Computed values

Q: What does HSE06 hybrid DFT give for SrHfN2 (space group P4/nmm)?
A: The computed minimum direct band gap is 2.60 eV, the computed fundamental gap including spin–orbit effects is 2.52 eV and the computed SOC-corrected minimum direct gap is 2.52 eV.

Experimentally, La2Hf2O7 (Fd-3m) has a band gap of 5.6 eV (film, photoconductivity).
Task: estimate the GW (G0W0@r²SCAN) result for La2Hf2O7 pyrochlore.
Answer: computed minimum direct band gap 6.47 eV, quasiparticle renormalization factor Z at the VBM 0.78, Z factor at the conduction band edge 0.83, computed fundamental gap including spin–orbit effects 6.40 eV and computed SOC-corrected minimum direct gap 6.40 eV

Q: What does HSE06 hybrid DFT give for europium uranium oxide (Eu3U2O10) (space group C2/m)?
A: The computed minimum direct band gap is 1.66 eV.

Q: What does r²SCAN+U give for Li4Cr3Sn2V3O16 (space group P1)?
A: The computed minimum direct band gap is 0.90 eV and the computed fundamental gap including spin–orbit effects is 0.88 eV.

Q: What does HSE06 hybrid DFT give for RbTlUO4 (space group I4mm)?
A: The computed minimum direct band gap is 3.91 eV, the computed fundamental gap including spin–orbit effects is 3.07 eV and the computed SOC-corrected minimum direct gap is 3.59 eV.

Task: estimate the HSE06 hybrid DFT result for lithium copper nitride (Li2CuN) (space group Pnma).
Answer: computed minimum direct band gap 1.19 eV and computed fundamental gap including spin–orbit effects 0.83 eV

Q: What does HSE06 hybrid DFT give for BaCuScTe2Se (space group Cmcm)?
A: The computed minimum direct band gap is 1.51 eV, the computed fundamental gap including spin–orbit effects is 0.82 eV and the computed SOC-corrected minimum direct gap is 1.31 eV.

Q: What does HSE06 hybrid DFT give for cesium sodium iridium fluoride (Cs2NaIrF6) (space group R-3m)?
A: The computed minimum direct band gap is 4.75 eV, the computed fundamental gap including spin–orbit effects is 4.42 eV and the computed SOC-corrected minimum direct gap is 4.42 eV.

Q: What does HSE06 hybrid DFT give for Y2GeBr2 (space group P-3m1)?
A: The computed minimum direct band gap is 0.97 eV and the computed fundamental gap including spin–orbit effects is 0.43 eV.

Q: What does HSE06 hybrid DFT give for Cd2PAt (space group I-42d)?
A: The computed minimum direct band gap is 1.50 eV, the computed fundamental gap including spin–orbit effects is 1.06 eV and the computed SOC-corrected minimum direct gap is 1.06 eV.

Task: estimate the HSE06 hybrid DFT result for LaAgO3 (space group Pbcm).
Answer: computed minimum direct band gap 2.74 eV and computed fundamental gap including spin–orbit effects 2.73 eV

Q: What does HSE06 hybrid DFT give for Sr2CdZnO2Se2 (space group P3m1)?
A: The computed minimum direct band gap is 2.61 eV, the computed fundamental gap including spin–orbit effects is 2.47 eV and the computed SOC-corrected minimum direct gap is 2.47 eV.

Q: What does HSE06 hybrid DFT give for Cs2PbBr3F (space group Immm)?
A: The computed minimum direct band gap is 3.26 eV, the computed fundamental gap including spin–orbit effects is 2.53 eV and the computed SOC-corrected minimum direct gap is 2.53 eV.

Task: estimate the r²SCAN+U+rVV10 result for Ba2CoBr6 (space group P21/c).
Answer: computed minimum direct band gap 2.91 eV

Q: What does HSE06 hybrid DFT give for Rb2HgBr3Cl (space group Immm)?
A: The computed minimum direct band gap is 3.03 eV, the computed fundamental gap including spin–orbit effects is 1.98 eV and the computed SOC-corrected minimum direct gap is 2.89 eV.

Q: What does HSE06 hybrid DFT give for SmH2I (space group R-3m) (remark: 4f levels left out)?
A: The computed minimum direct band gap is 2.64 eV, the computed fundamental gap including spin–orbit effects is 2.30 eV and the computed SOC-corrected minimum direct gap is 2.58 eV.

Q: What does HSE06 hybrid DFT give for cesium lithium palladium fluoride (CsLiPdF6) (space group P312)?
A: The computed minimum direct band gap is 4.61 eV and the computed fundamental gap including spin–orbit effects is 4.49 eV.

As measured, CeVO4 (I41/amd) has a band gap of 1.8 eV (powder, diffuse reflectance).
Task: estimate the HSE06 hybrid DFT result for tetragonal CeVO4 (space group I4_1/amd).
Answer: computed minimum direct band gap 2.04 eV

Task: estimate the r²SCAN+U result for copper magnesium tungsten oxide (CuMg2WO6) (space group P2_1/c).
Answer: computed minimum direct band gap 2.10 eV and computed fundamental gap including spin–orbit effects 2.05 eV

Q: What does HSE06 hybrid DFT give for MnSc2TeO8 (space group Cmmm)?
A: The computed minimum direct band gap is 2.63 eV and the computed fundamental gap including spin–orbit effects is 2.28 eV.

Task: estimate the r2SCAN meta-GGA result for tin rhenium fluoride (SnReF6) (space group Fm-3m).
Answer: computed minimum direct band gap 2.71 eV and computed fundamental gap including spin–orbit effects 2.24 eV

Q: What does HSE06 hybrid DFT give for Cu2Mo(NH3)4(CN)8 (space group Fdd2)?
A: The computed minimum direct band gap is 2.97 eV.

Q: What does HSE06 hybrid DFT give for lithium indium bromide (Li5InBr8) (space group F-43m)?
A: The computed minimum direct band gap is 2.70 eV, the computed fundamental gap including spin–orbit effects is 2.53 eV and the computed SOC-corrected minimum direct gap is 2.53 eV.

Q: What does HSE06 hybrid DFT give for sodium scandium chromium sulfide (Na3ScCr2S6) (space group C2/m)?
A: The computed minimum direct band gap is 2.84 eV.

Q: What does HSE06 hybrid DFT give for Cs3Re4O4(PO4)3 (space group P-43m)?
A: The computed minimum direct band gap is 1.54 eV.

Q: What does HSE06 hybrid DFT give for thallium copper protactinium telluride (TlCuPaTe3) (space group Cmcm)?
A: The computed minimum direct band gap is 1.80 eV.

Q: What does r²SCAN+rVV10 give for C22H24Cd2N10O12S2 (space group P-1)?
A: The computed minimum direct band gap is 3.27 eV.

Task: estimate the HSE06 hybrid DFT result for the Ta-Fe-Ru-Ga compound TaFeRuGa (space group F-43m).
Answer: computed minimum direct band gap 1.45 eV, computed fundamental gap including spin–orbit effects 1.03 eV and computed SOC-corrected minimum direct gap 1.37 eV

Q: What does HSE06 hybrid DFT give for C14H12N2O4 (space group P-1)?
A: The computed minimum direct band gap is 3.97 eV and the computed fundamental gap including spin–orbit effects is 3.96 eV.

Q: What does HSE06 hybrid DFT give for LiTcF6 (space group Fm-3m)?
A: The computed minimum direct band gap is 2.03 eV.

Q: What does HSE06 hybrid DFT give for K2BaPu2O7 (space group I4/mmm)?
A: The computed minimum direct band gap is 2.69 eV.

In experiments on MgSiN2 (Pna21), the smallest direct gap is 6.35 eV (film, optical transmittance).
Task: estimate the GW (G0W0@r²SCAN) result for chalcopyrite MgSiN2.
Answer: computed minimum direct band gap 5.75 eV, quasiparticle renormalization factor Z at the VBM 0.79 and Z factor at the conduction band edge 0.85